KLaS₂ (space group R3̄m), yttrium substituting for lanthanum (Y(La)), site fraction 1/7 by evGW@r2SCAN => calculated largest energy gap near the Fermi level 5.202 eV, calculated gap between the highest occupied and lowest unoccupied levels 5.202 eV [expt.: KLaS2 (R-3m): optical gap = 3.82 eV (at room temperature, from the photoluminescence excitation spectrum, on a lightly Eu-doped single crystal)]
ScRh3 (space group Pm-3m), (111) surface, 9.0 Å film by HSE06 (remark: doubtful: it includes the strain energy of another functional's geometry) => γ_surf 1.9 J/m2
CoPtCuAl₅ (space group P4mm), (110) slab, 8.0 Å thick by r2SCAN => net spin moment 0.1 μB per atom
ordered Mg₀.₅Cd₀.₅S (space group P4̄m2), neutral cadmium on the sulfur site (Cd(S)), 32-atom supercell by GW (G₀W₀@HSE06) => calculated largest energy gap near the Fermi level 2.422 eV, calculated gap between the highest occupied and lowest unoccupied levels 1.084 eV
Ta₃Al₂C (space group P4₁32), (001) slab, 7.0 Å thick by HSE06 => calculated band-gap energy 0.0 eV
Ca₂Pt₃AgGe₄ (space group P4̄m2), neutral missing platinum atom (v(Pt)) (5-fold site), 30-atom supercell by r2SCAN => average outward breathing displacement of the defect's nearest neighbours -0.145 Å, maximum host-atom displacement Δr_max 0.226 Å
RuCo₂Ni₃Al₆ (space group P2/m), (100) slab, 18.1 Å thick by CHGNet 0.3.0 (machine-learned potential) => γ_surf 1.2 J/m2
Fe2Pt5Ni3 (space group P4/mmm) by PBEsol => average volume per atom 13 Å³ per atom
Sr₂RuZnO₆ (space group C2/m) by PBEsol => density of states within about 0.4 eV of the Fermi energy 0.387 states/eV per atom, spin polarization P close to the Fermi level 65.03 %, maximum spin magnetic moment on a single atom 1.060 Bohr magnetons
orthorhombic MgSiN₂ (space group Pna2₁), beryllium substituting for silicon (Be(Si)), site fraction 1/8 by DD-r2SCANH => calculated largest energy gap near the Fermi level 3.864 eV, calculated gap between the highest occupied and lowest unoccupied levels 1.805 eV, total spin moment ms of the cell 2 Bohr magnetons, maximum spin magnetic moment on a single atom 0.482 Bohr magnetons [expt.: undoped MgSiN2 (Pna21): band gap = 5.6 eV (X-ray emission and absorption)]
MgPt5Pd2 (space group I4/mmm) by r2SCAN+SOC => calculated band-gap energy 0.0 eV
B2 NiAl (space group Pm-3m), W substituting for Ni, 1 in 16 by SOGGA => energy of substitution 2.6 eV